First-principles data

- cubic europium titanate: BLYP isotropic shear modulus 94.4 GPa, isotropic Young's modulus 238 GPa, isotropic Poisson's ratio 0.262, elastic constant C11 299 GPa, elastic constant C12 100 GPa, elastic constant C13 100 GPa [expt.: Young's modulus 280 GPa (from the resonant ultrasound elastic moduli of Li et al.), C11 307.2 GPa (cubic perovskite, single crystal, 288 K, resonant ultrasound spectroscopy), C12 107.1 GPa (at 288 K, by resonant ultrasound spectroscopy, on a single crystal)]
- TlCr5Se8 [C2/m]: B3LYP lattice constant a 19.358 Å, lattice constant b 3.733 Å, lattice constant c 9.344 Å, cell angle β 106.16 degrees [expt.: a = 18.699, b = 3.594, c = 8.942 Å (diffraction, on the paper's own axes)]
- Li2WO3(TeO3) [P21/c], on the r2SCAN structure: r²SCANh computed band gap 4.77 eV
- orthorhombic molybdenum diiodide [Cmce]: BEEF-vdW lattice constant a 16.916 Å, lattice constant b 12.888 Å, lattice constant c 12.885 Å [expt.: a = 15.803, b = 12.562, c = 12.562 Å (diffraction, on the paper's own axes)]
- monoclinic YbKSiS₄ [P2₁]: HSE06+D3 computed least direct gap 2.16 eV
- MoPt2-type VPt2 [Immm]: vdW-DF3-opt2 volume 14.4 Å³ per atom [expt.: volume 14.39 Å³/atom (diffraction)]
- sphalerite-type copper(I) fluoride: revPBE formation energy -0.72 eV per atom
- siderite (iron carbonate): r²SCAN+U, at 300 K with vibrations volume 9.9 Å³ per atom [expt.: volume 9.75 Å³/atom (diffraction)]
- orthorhombic cesium gadolinium zinc telluride CsGdZnTe₃ [Cmcm]: DFT-HSE06 computed band gap 2.21 eV [expt.: optical gap 2.13 eV (at an unstated temperature, by optical absorption, on a single crystal)]
- tetradymite-type Sb₂Te₂Se: r²SCAN0 formation energy -0.17 eV per atom
- orthorhombic intermetallic CaZn₂ [Imma]: LAK elastic constant C33 67.8 GPa, elastic constant C44 24.0 GPa, elastic constant C66 16.8 GPa
- CeRu2Si2 [I4/mmm]: rev-vdW-DF2 elastic constant C33 229 GPa, elastic constant C44 73.0 GPa, elastic constant C66 116 GPa [expt.: C33 121.5 GPa (tetragonal ThCr2Si2-type, 300 K, elastic constants reported in earlier work)]
- zinc-blende boron arsenide: DFT-r2SCAN isotropic shear modulus 136 GPa, isotropic Young's modulus 309 GPa, isotropic Poisson's ratio 0.132, elastic constant C11 287 GPa, elastic constant C12 65.8 GPa, elastic constant C13 65.8 GPa [expt.: shear modulus 128 GPa (zincblende, single crystal, averaged), Young's modulus 388 GPa (cubic, single crystal), Poisson's ratio 0.22 (cubic), C11 285 GPa (zinc blende, single crystal, surface acoustic waves and picosecond ultrasonics), C12 76 GPa (single crystal, 295 K, picosecond interferometry)]
- eulytine (bismuth orthosilicate): PBE0 isotropic shear modulus 54.2 GPa, isotropic Young's modulus 123 GPa, isotropic Poisson's ratio 0.139, elastic constant C11 131 GPa, elastic constant C12 19.8 GPa, elastic constant C13 19.8 GPa
- calcium metagermanate perovskite [Pnma]: DFT-HSE06 bulk modulus 201 GPa [expt.: bulk modulus 194 GPa (orthorhombic perovskite, single crystal, high-pressure single-crystal X-ray diffraction)]
- Ti2CS [P63/mmc]: r²SCAN+D4 bulk modulus 192 GPa [expt.: bulk modulus 145 GPa (sound velocities)]
- A15 niobium-tin: PBE+D3 lattice constant a 5.255 Å [expt.: a = 5.291 Å (Cr3Si type, 75 at.% Nb)]
- nantokite (copper(I) chloride): vdW-DF3-opt2 (remark: without LO-TO splitting) highest zone-center phonon frequency 152 cm⁻¹ [expt.: highest zone-centre phonon 173 cm⁻¹ (single crystal, 80 K, Raman)]
- pyrochlore ytterbium titanate: HSEsol lattice constant a 9.925 Å [expt.: a = 10.03 Å (pyrochlore)]
- B1 sodium bromide: optB88-vdW elastic constant C33 49.1 GPa, elastic constant C44 10.4 GPa, elastic constant C66 10.4 GPa [expt.: C44 9.7 GPa (rock-salt, single crystal, 293 K)]
- L12 ScAl3 [Pm-3m]: HSEsol formation energy -0.51 eV per atom [expt.: formation enthalpy -174 kJ/mol (L12 ordered cubic, 300 K)]
- tetragonal Mn2Sb [P4/nmm]: DFT-PBEsol formation energy 0.11 eV per atom [expt.: formation enthalpy -27.6 kJ/mol (powder, 298 K, high-temperature direct synthesis calorimetry)]
- Cs2CuNbSe4 [Fddd]: HSE06+D3 computed band gap 2.59 eV
- alpha-boron suboxide: SCAN formation energy -0.76 eV per atom